Calculated properties

Formula	Space group	System	Theory	Mean atomic volume [Å3/atom]	experimental value
Ge3Si	P-4m2	-1% uniaxial strain along [001]	DFT-r2SCAN	22.1	-
Ag1 Li2 Sb1	No. 216	-	DFT-PBEsol	17.5	volume 17.83 Å³/atom (diffraction)
GeSiC2	P-6m2	at 2 GPa	PBE+D2	13.7	-
Cd1 Ga4 O8 Zn1	No. 216	(110)-plane biaxial strain: -2.4%	GFN1-xTB (tight binding)	11.6	-